DFT results

- 1:2 ordered perovskite Ba₃MgNb₂O₉: B3LYP static k value 53.3 [expt.: static permittivity = 32 (microwave measurement)]
- orthorhombic GdScO₃: B3LYP static k value 27.6 [expt.: static permittivity = 23.8 (capacitance at room temperature)]
- chalcopyrite AgGaS₂ in No. 122: BLYP static k value 11.6 [expt.: static permittivity = 8.41 (average over crystal directions)]
- NaCl-type NaBr: DFT-r2SCAN static k value 6.1 [expt.: static permittivity = 6.4 (table mostly at 300 K)]
- wurtzite ZnS: r²SCAN+D4 static k value 8.3 [expt.: ZnS (phase not stated): static permittivity = 8 (impurity-activated phosphor, unexcited, approximate value)]
- alpha-Li₃BO₃: DFT-HSE06 static k value 6.8 [expt.: static permittivity = 5 (ceramic, approximate value, microwave frequency)]
- tetragonal spinel LiZnNbO₄: DFT-PBE static k value 18.6 [expt.: static permittivity = 15.6 (powder, microwave dielectric measurement)]
- 1T-ZrS2 in P-3m1: revPBE (remark: it relaxed far from the starting structure) static k value 28.0 [expt.: static permittivity = 34.5 (CdI2 type, in the basal plane, 298 K, infrared reflectance)]
- cubic SrF₂ in No. 225: r²SCAN+D4 static k value 6.6 [expt.: static permittivity = 6.2 (fluorite, 298 K)]
- sillenite Bi₁₂GeO₂₀: DFT-r2SCAN static k value 37.5 [expt.: static permittivity = 38 (constant strain)]
- Ba₃V₄O₁₃ in No. 15: DFT-PBEsol static k value 10.4 [expt.: static permittivity = 9.6 (polycrystal, microwave dielectric measurement)]
- Na2MoO4 in Fd-3m: revPBE static k value 7.6 [expt.: static permittivity = 4.1 (ceramic, microwave, 13.394 GHz)]
- CdIn2S4 in Fd-3m: DFT-PBE static k value 14.3 [expt.: static permittivity = 17]
- CdCl2-type NiCl₂: revPBE (remark: it relaxed far from the starting structure) static k value 5.0
- ZnSe: r²SCAN+D3 static k value 9.3 [expt.: static permittivity = 9.2 (300 K)]
- CaNb2O6 in Pbcn: revPBE static k value 23.1 [expt.: static permittivity = 22.8 (298 K, component 11, at 5-500 kHz)]
- MgAl2O4 spinel in Fd-3m: r²SCAN+rVV10 static k value 7.8 [expt.: static permittivity = 8.4 (spinel)]
- Sr2YTaO6 in P21/c: B3LYP static k value 28.0 [expt.: Sr(Y0.5Ta0.5)O3 (alloy, perovskite): static permittivity = 28 (ceramic, microwave frequency)]
- chalcopyrite ZnSiAs₂: revPBE static k value 15.1
- orthorhombic perovskite NdScO₃: B3LYP static k value 24.7 [expt.: static permittivity = 27 (perovskite, polycrystal)]
- Sr(N₃)₂ in No. 70: PBE+D3 static k value 6.6 [expt.: static permittivity = 8.3]
- α-ZnMoO₄: r²SCAN+D4 static k value 8.4 [expt.: static permittivity = 8.67 (ceramic, microwave frequency)]
- ZnTa2O6 in P42/mnm: DFT-PBE static k value 46.5 [expt.: ZnTa2O6 (Pbcn): static permittivity = 38 (ceramic, 298 K)]
- GaN: HSEsol static k value 9.4 [expt.: static permittivity = 10 (wurtzite, average)]
- ZnAl₂O₄ spinel in No. 227: r²SCAN+D4 static k value 8.5 [expt.: static permittivity = 8.5 (ceramic, at 12.3 GHz)]
- scheelite-type NaIO₄: BLYP static k value 11.7 [expt.: static permittivity = 6.3 (scheelite structure, polycrystal, 298 K)]
- NaCl-type NaI: PBE0 static k value 7.7 [expt.: static permittivity = 7.28 (NaCl structure, 288 K, at 1 MHz)]
- corundum-type Mg4Ta2O9 in P-3c1: r²SCAN+D4 static k value 11.8 [expt.: static permittivity = 11.5 (corundum-type, ceramic, at microwave frequencies)]
- wolframite-type MnMoO4 in P2/c: r²SCAN+rVV10, with HSE06's ε∞ static k value 17.5 [expt.: MnMoO4 (C2/m): static permittivity = 8.5 (ceramic, microwave frequency)]
- wolframite NiWO₄: DFT-HSE06 static k value 14.8 [expt.: static permittivity = 13.3 (wolframite, ceramic, at microwave frequency)]
- LiNb₃O₈ in No. 14: r²SCAN+D4 static k value 33.8 [expt.: static permittivity = 34 (ceramic, at microwave frequency)]
- chalcostibite CuSbS2 in Pnma: r²SCAN+D4 static k value 22.6 [expt.: static permittivity = 100 (295 K, at 10 GHz, along chain axis)]